Computed values

ordered Ge₀.₆₈₇₅Si₀.₃₁₂₅O₂ (No. 81) by DFT (r2SCAN) → self-trapped hole (STH) level above Ev 2.44 eV, self-trapping energy EST of a hole 0.98 eV
Pb₁₂Ti₁₁TcO₃₅F (No. 99) by DFT (r2SCAN) → V/N 13.4 Å³ per atom
Ce₇SnO₁₆ (No. 225) by DFT (r2SCAN) → V/N 13.1 Å³ per atom
Y₄Bi₄AuRhSn₆O₂₈ (No. 1) by r2SCANh → V/N 13.0 Å³ per atom
Cs₄Li₄Cu₂Ga₂Se₅S₃(001) surface (No. 1) by DFT (r2SCAN) → surface energy 0.28 J/m^2
Cd2Zn4(NH2)3F9 (Cmc21) by DFT (r2SCAN) → self-trapped hole (STH) level above Ev 2.41 eV, self-trapping energy EST of a hole 1.01 eV
Ta₂V₃Si(112̄0) surface (No. 194) by PET-MAD, on structures that it relaxed and DFT didn't (remark: on (11−20), next to V) → energy barrier for CH₄(ads) dissociation from a machine learning force field (MLFF), with structures optimised by the same model 0.41 eV, transition-state energy for CH₄ dissociation (MLIP energies and geometries) -0.03 eV
Na₁₄Cd₃Sb₄O₂₀ (No. 2) by DFT (r2SCAN) → modulus of rigidity (G) 43 GPa, Young's modulus (Y) 110 GPa
Al3TaN4 (P63/mmc) by DD-r2SCANH with spin-orbit coupling → calculated energy gap 2.74 eV
ThOF2 (P-3c1), face: (0 0 1) by r2SCAN+rVV10 → {0001} Wulff area fraction 25 %
Mg₂Cd₃SiO₄(PO₄)₂ (No. 142) by r2SCAN+rVV10 → V/N 10.7 Å³ per atom
VWCoNiB₂ (No. 31) by DFT (r2SCAN) → density ρ 10.61 g/cc, formation energy ΔEcp relative to the most competing phases 22 meV atom⁻¹, E_coh 6.21 eV/atom, density of states at the Fermi level 0.29 per eV per atom
Sc12AlSe16 (P-4m2) by DFT (r2SCAN) → density ρ 4.71 g/cc, formation energy ΔEcp relative to the most competing phases 58 meV atom⁻¹, E_coh 5.03 eV/atom, density of states at the Fermi level 0.38 per eV per atom
Nb₃Au₂ (No. 139), spin-unpolarized by DFT (r2SCAN) → V/N 17.7 Å³ per atom; vs lab value: Nb3Au2 (I4/mmm): volume = 17.34 Å³/atom (diffraction)
CoSc3O6 (R-3) by DFT (r2SCAN) → density ρ 4.39 g/cc, formation energy ΔEcp relative to the most competing phases 21 meV atom⁻¹, E_coh 6.59 eV/atom
CsBa₃Ni₈Ge₂As₆ (No. 123) by DFT (r2SCAN) → bulk modulus B0 57 GPa